DFT results

We ran r2SCAN on tetragonal TiCaO$_{3}$ perovskite (+0.8% strain applied along the [100] axis) (remark: doubtful) and found that its directionally averaged hole effective mass (harmonic mean) is 1.892 m_0.
When AlNb$_{2}$N (P6$_{3}$/mmc, no. 194) (-1.2% equibiaxial strain in (10$\bar{1}$0)) is calculated with r2SCAN, the average volume per atom is 13.8 Å³/atom.
When CsCl-type MgO is calculated with TPSS, the m$_{e}$* is 0.27 m_0.
When K2NiF4-type SnSr$_{2}$O$_{4}$ (I4/mmm, no. 139) (ε = -3% along [110], all other strain components zero) is calculated with HSE06, the calculated minimum direct band gap is 5.177 eV, the total energy per atom referenced to zero strain is 9.216 meV per atom and the stress along the uniaxial loading direction (positive for tension) is -6.715 GPa. As measured, unstrained SnSr2O4 (Cmce) has an optical gap of 4.6 eV (roughly, at an unstated temperature, by optical absorption).
We ran optB86b-vdW on beta-InSe (-2% strain applied along the [0001] axis) and found that its calculated E$_{gap}$ is 0.21 eV. Measurements on InSe (P63/mmc) find a band gap of 1.34 eV (as the energy of the lowest free exciton, at 17 K, by optical absorption, on a single crystal).
We ran r2SCAN on AgScCa$_{2}$S$_{4}$ (P2/m, no. 10) (+2.4% strain applied along the [100] axis) (remark: doubtful) and found that its m$_{e}$* is 0.61 m_0.
When TiLi$_{2}$Ag$_{2}$S$_{4}$ (C2, no. 5) is calculated with HSE06 (remark: doubtful: it includes the strain energy of another functional's geometry), the ΔE relative to the I$\bar{4}$2m configuration is -18.53 meV per atom.
When Al$_{5}$Rh$_{2}$Mo (Cm, no. 8) is calculated with HSE06, the average volume per atom is 14.4 Å³/atom.